First-principles data

Task: estimate the mBJ result for sarcopside-type Ni3P2O8 (space group P21/c) (remark: doubtful).
Answer: reciprocal of the direction-averaged inverse hole effective mass 2.063 mₑ

Q: What does r²SCAN give for MgCdZn2S4 (space group P3m1) (-2% biaxial strain in the (0001) plane)?
A: The out-of-plane strain normal to (0001) is 1.445 %.

Task: estimate the revPBE result for orthorhombic AlCuIr (space group Imma) (at 12 GPa).
Answer: calculated VBM–CBM gap 0.00 eV

Q: What does MACE-MPA-0 (machine-learned potential) give for rhombohedral LuY₃O₆ (space group R3)?
A: The E_form is -3.71 eV atom⁻¹.

Task: estimate the SevenNet-l3i5 (machine-learned potential) result for hexagonal AlSn₃ (space group P6̄m2) (remark: doubtful: it relaxed to a cell whose proportions differ from the given one's by over 8%).
Answer: cell volume per atom 25.2 Å³/atom

Task: estimate the GW (G0W0@PBEsol) result for monoclinic Sc₃InO₆ (space group Pm).
Answer: calculated VBM–CBM gap 4.17 eV

Task: estimate the PET-MAD-S 1.6+D3(BJ) (machine-learned potential) result for rhombohedral BiSbSeTe₂ (space group R3m).
Answer: compression modulus 32 GPa

Q: What does PBE give for orthorhombic MnZrSi₂ (space group Immm)?
A: The cell volume per atom is 14.6 Å³/atom.
Experiment gives it a volume of 14.72 Å³/atom (diffraction).

Q: What does GFN1-xTB (tight binding) give for tetragonal Al₂GaScAs₄ (space group I4/mmm)?
A: The cell volume per atom is 15.2 Å³/atom.

Task: estimate the PBEsol result for orthorhombic Ru₂P (space group Pnma) (+1% biaxial strain in the (001) plane).
Answer: cell volume per atom 13.0 Å³/atom
In the lab, unstrained Ru2P (Pnma) shows a volume of 13.09 Å³/atom (diffraction).

Task: estimate the PBEsol result for tetragonal InYN₂ (space group P4/mmm) (on the lattice of YScN2).
Answer: compression modulus 211 GPa

Q: What does PBEsol give for AgNi (space group P3m1)?
A: The total magnetic moment per atom is 0.26 Bohr magnetons per atom.

Task: estimate the r2SCAN+rVV10 result for orthorhombic Pb₃SO₆ (space group Cmcm).
Answer: m_e* 0.78 mₑ

Task: estimate the HSE06@PBE result for tetragonal SrTe₂ (space group I4/mcm).
Answer: calculated smallest valence-to-conduction band gap at the same k-point 1.982 eV

Q: What does MACE-MPA-0 (machine-learned potential) give for famatinite Cu₃SbS₄ (space group I4̄2m) (-0.75% biaxial strain in the (001) plane)?
A: The E_strained − E_unstrained is 0.407 meV/atom and the average in-plane stress (σ_xx + σ_yy)/2 (tensile > 0) is -0.436 GPa.

Q: What does PBE+U give for monoclinic Mn₅Na₆K₂O₁₀ (space group Cm)?
A: The largest atomic spin magnetic moment is 3.650 μB.